Calculated properties

compound & space group & system & functional & result & observed \\
\hline
InGaO3 & Cm & -3% biaxial strain in the (100) plane & GGA-PBE & a-axis lattice constant 13.12 Å; b 3.129 Å; unit cell dimension c 6.254 Å; theoretical density 6.204 g/cm^3; average nearest-neighbor distance 1.965 Å; minimum distance from Ga to its nearest neighbors 1.895 Å & - \\
Y2Sc4InN7 & Cm & - & LDA & a-axis lattice constant 14.14 Å; b 3.243 Å; unit cell dimension c 7.928 Å; theoretical density 5.636 g/cm^3; average nearest-neighbor distance 2.234 Å; lattice angle β of the conventional cell 112.4 ° & - \\
molybdenum telluride MoTe2 & P21/m, #11 & +3% (001) biaxial strain & PBE+D3(BJ) & a-axis lattice constant 6.527 Å; b 3.573 Å; unit cell dimension c 12.92 Å; theoretical density 7.759 g/cm^3; average nearest-neighbor distance 2.735 Å; minimum distance from Mo to its nearest neighbors 2.698 Å & MoTe2 (1T' monoclinic, P21/m): a = 6.327, b = 3.475 Å (XRD, on the paper's own axes); unstrained MoTe2 (β, monoclinic, P21/m): density = 7.67 g/cm³ \\
ZrSi2O6 & C222, #21 & - & GGA-PBEsol & a-axis lattice constant 5.188 Å; b 9.919 Å; unit cell dimension c 6.011 Å; theoretical density 2.613 g/cm^3; average nearest-neighbor distance 1.660 Å & - \\
NbWTe4 & P-6m2 & +1% uniaxial strain along [1-100] & rev-vdW-DF2 & a-axis lattice constant 3.626 Å; unit cell dimension c 13.85 Å; theoretical density 8.341 g/cm^3; average nearest-neighbor distance 2.770 Å; minimum distance from Nb to its nearest neighbors 2.793 Å; longest Nb–neighbour distance in the first coordination sphere 2.800 Å & - \\
gamma-Ca2SiO4 & - & -1.5% (001) biaxial strain & r²SCAN & a-axis lattice constant 11.06 Å; b 6.663 Å; unit cell dimension c 5.144 Å; theoretical density 3.017 g/cm^3; average nearest-neighbor distance 1.825 Å; minimum distance from Si to its nearest neighbors 1.628 Å & Ca2SiO4 (Pnma): a = 11.224, b = 6.778, c = 5.081 Å (diffraction, on the paper's own axes); unstrained Ca2SiO4 (γ (olivine structure), Pnma): density = 2.97 g/cm³ (293 K) \\
indium aluminum phosphide InAlP2 & R3m, #160 & - & r²SCAN & a-axis lattice constant 4.021 Å; unit cell dimension c 39.52 Å; theoretical density 3.668 g/cm^3; average nearest-neighbor distance 2.427 Å; minimum distance from Al to its nearest neighbors 2.356 Å; longest Al–neighbour distance in the first coordination sphere 2.433 Å & - \\
HfMoO5 & Pm & -1.5% biaxial strain in the (001) plane & GGA-PBE & a-axis lattice constant 3.916 Å; b 3.737 Å; unit cell dimension c 6.614 Å; theoretical density 6.147 g/cm^3; average nearest-neighbor distance 1.885 Å; minimum distance from Hf to its nearest neighbors 1.967 Å & - \\
NiTi2P2O10 & P21/c, #14 & - & PBE+U & a-axis lattice constant 7.420 Å; b 7.446 Å; unit cell dimension c 7.424 Å; lattice angle β of the conventional cell 119.6 ° & a = 7.383, b = 7.323, c = 7.344 Å (powder X-ray diffraction, on the paper's own axes) \\
magnesium lanthanum yttrium oxide MgLaYO4 & I4mm, #107 & pressure: 6 GPa & r²SCAN & a-axis lattice constant 3.778 Å; unit cell dimension c 12.06 Å; theoretical density 6.100 g/cm^3; average nearest-neighbor distance 2.055 Å; minimum distance from Mg to its nearest neighbors 1.889 Å; longest Mg–neighbour distance in the first coordination sphere 2.261 Å & - \\
potassium silver gallium hydride K2AgGaH6 & Fm-3m, #225 & pressure: 9 GPa & GGA-PBEsol & a-axis lattice constant 7.421 Å; theoretical density 4.255 g/cm^3; average nearest-neighbor distance 1.982 Å; minimum distance from H to its nearest neighbors 1.810 Å; longest H–neighbour distance in the first coordination sphere 1.900 Å; relative change in volume ΔV/V0 -12.20 % & - \\
titanium molybdenum selenide TiMoSe4 & P-6m2, #187 & uniaxial strain ∥ [0001]: -0.75% & PBE+D3(BJ) & a-axis lattice constant 3.357 Å; unit cell dimension c 12.41 Å; theoretical density 6.303 g/cm^3; average nearest-neighbor distance 2.538 Å; minimum distance from Mo to its nearest neighbors 2.541 Å; longest Mo–neighbour distance in the first coordination sphere 2.541 Å & - \\
cobalt nickel silicide Co3NiSi8 & C2/m, #12 & - & r²SCAN & a-axis lattice constant 12.50 Å; b 3.761 Å; unit cell dimension c 6.513 Å; theoretical density 5.070 g/cm^3; average nearest-neighbor distance 2.294 Å; lattice angle β of the conventional cell 100.0 ° & - \\
CdSiSeTe2 & R3m, #160 & -2.4% (0001) biaxial strain & rVV10 & a-axis lattice constant 3.804 Å; unit cell dimension c 31.61 Å; theoretical density 5.968 g/cm^3; average nearest-neighbor distance 2.798 Å; minimum distance from Se to its nearest neighbors 2.724 Å; longest Se–neighbour distance in the first coordination sphere 2.916 Å & - \\
palladium nickel germanide PdNi3Ge4 & Pm, #6 & uniaxial strain ∥ [001]: -2.25% & GGA-PBEsol & a-axis lattice constant 5.445 Å; b 3.510 Å; unit cell dimension c 5.744 Å; theoretical density 8.668 g/cm^3; average nearest-neighbor distance 2.360 Å; minimum distance from Pd to its nearest neighbors 2.418 Å & - \\
strontium aluminum zirconium oxide SrAl2ZrO6 & R32, #155 & - & GGA-PBEsol & a-axis lattice constant 5.251 Å; unit cell dimension c 12.72 Å; theoretical density 5.393 g/cm^3; average nearest-neighbor distance 1.952 Å & - \\